DFT (PBE) run on tetragonal PZT 50/50 (P4/mmm, No. 123) (remark: doubtful) finished: CBM effective mass = 0.80 m_0
rigid-ion Morse (force field) run on tetragonal BTO (P4mm, No. 99), (110) biaxial strain, ε = +1% (remark: doubtful) finished: atomic volume = 13.0 Å3/atom [experiment: unstrained BaTiO3 (P4mm): volume = 12.86 Å³/atom (diffraction)]
DFT (PBE) run on orthorhombic TiNbSi₄ (F222, No. 22), (010) biaxial strain, ε = -1.2% finished: atomic volume = 14.2 Å3/atom
WC run on orthorhombic Mg₃ZnO₄ (Pmmm, No. 47), -2% [100] uniaxial strain finished: ΔE vs. the undeformed cell = 3.642 meV atom⁻¹, uniaxial stress (+ tensile, − compressive) = -6.192 GPa
MACE-MPA-0 (machine-learned potential) run on orthorhombic PtFe₅ (Cmmm, No. 65) (remark: without LO-TO splitting) finished: top zone-centre optical mode = 252 cm⁻¹
SevenNet-l3i5 (machine-learned potential) run on scheelite-type zirconium germanate, +1.5% [001] uniaxial strain finished: atomic volume = 10.9 Å3/atom [experiment: unstrained ZrGeO4 (I41/a): volume = 10.41 Å³/atom (diffraction)]
GW (G0W0@LDA) run on zinc-blende ZnS (F4̄3m, No. 216) finished: calculated direct gap E_g,dir = 3.349 eV [experiment: band gap = 3.66 eV (zincblende, 300 K, direct)]
GFN1-xTB (tight binding) run on orthorhombic boron nitride (Fmm2, No. 42), under 4 GPa pressure finished: calculated band-gap energy = 3.50 eV [experiment: BN (hexagonal, P63/mmc) at ambient pressure: band gap = 5.95 eV (single crystal, direct, estimated from experiment)]